Simulation summary

LiNi3AlO5 [C2/m] by r²SCAN+U → average volume per atom 9 Å³ per atom
2H-TaS₂ by r²SCAN+rVV10 → average volume per atom 20 Å³ per atom [expt.: volume 19.18 Å³/atom (diffraction)]
YBiTe3 [R3m] by rev-vdW-DF2 → average volume per atom 34 Å³ per atom
Cs2Se5 [P212121], no spin by r²SCAN+rVV10 → average volume per atom 36 Å³ per atom
triclinic CsPSO₆ [P1] by r²SCAN+rVV10 → average volume per atom 18 Å³ per atom
monoclinic ordered W₀.₅Mo₀.₅IBr₂ [C2/m] by r²SCAN+U → average volume per atom 36 Å³ per atom
Gd6NiAl2 [Immm] by r2SCAN meta-GGA → average volume per atom 27 Å³ per atom
rhombohedral Co₃MnSc₂ [R-3m] by r2SCAN meta-GGA → average volume per atom 14 Å³ per atom
orthorhombic Ni₂Ge [Pnma] by r2SCAN meta-GGA → average volume per atom 12 Å³ per atom
GeN2H2 [Fdd2] by r2SCAN meta-GGA → average volume per atom 10 Å³ per atom
vacancy-ordered double perovskite PtCs₂Br₆ by r²SCAN+rVV10 → average volume per atom 33 Å³ per atom
tetragonal MgAs₂ [I4₁22] by r²SCAN+rVV10 → average volume per atom 24 Å³ per atom
tetragonal BeCaGe [P4/nmm] by r2SCAN meta-GGA → average volume per atom 19 Å³ per atom
cubic Sn₄Au₃Cs₇ [P-43m] by DFT (PBE) → average volume per atom 55 Å³ per atom
MgBeF4 [P6222] by r2SCAN meta-GGA → average volume per atom 12 Å³ per atom
orthorhombic GaPt₂Lu [Cmcm] by r2SCAN meta-GGA → average volume per atom 17 Å³ per atom
Th7Co3 [P63mc] by r2SCAN meta-GGA → average volume per atom 25 Å³ per atom [expt.: volume 25.82 Å³/atom (diffraction)]
FeF3 [R-3] by HSE06 hybrid DFT → average volume per atom 16 Å³ per atom [expt.: FeF3 (R-3c): volume 12.98 Å³/atom (diffraction)]
Be2ZrF8 [I4/m] by r²SCAN0 → average volume per atom 13 Å³ per atom
TlNiCoSe2 [I-4m2] by r²SCAN+rVV10 → average volume per atom 20 Å³ per atom
trigonal PdNa₂C₂ [P-3m1] by r2SCAN meta-GGA → average volume per atom 18 Å³ per atom
K2ReCl6 [P21/c] by r2SCAN meta-GGA → average volume per atom 27 Å³ per atom [expt.: K2ReCl6 (Fm-3m): volume 26.64 Å³/atom (diffraction)]
monoclinic La₄O₄Se₃ [C2/m] by r²SCAN+rVV10 → average volume per atom 21 Å³ per atom [expt.: La4O4Se3 (Amm2): volume 21.02 Å³/atom (298 K, diffraction)]
tetragonal RuLaAsO [P4/nmm] by r2SCAN meta-GGA → average volume per atom 18 Å³ per atom
ZrTi2N3I3 [P21/m] by r²SCAN+rVV10 → average volume per atom 22 Å³ per atom
cubic Cu₄MgGd [F-43m] by r2SCAN meta-GGA → average volume per atom 16 Å³ per atom
TaCoP [P-62m] by r2SCAN meta-GGA → average volume per atom 13 Å³ per atom
orthorhombic ZrO₂ [Pbcn] by DFT (PBE) → average volume per atom 13 Å³ per atom [expt.: ZrO2 (P21/c): volume 11.88 Å³/atom (diffraction)]
orthorhombic TaScB₃ [Cmcm], treated as non-magnetic by r2SCAN meta-GGA → average volume per atom 10 Å³ per atom
CsFe(SeO4)2 [P-3m1] by r²SCAN+U → average volume per atom 18 Å³ per atom
triclinic Ta₃HfYbGe₄ [P-1], treated as non-magnetic by r2SCAN meta-GGA → average volume per atom 18 Å³ per atom
hexagonal RuCrBa₂O₆ [P6₃mc] by r²SCAN+U → average volume per atom 13 Å³ per atom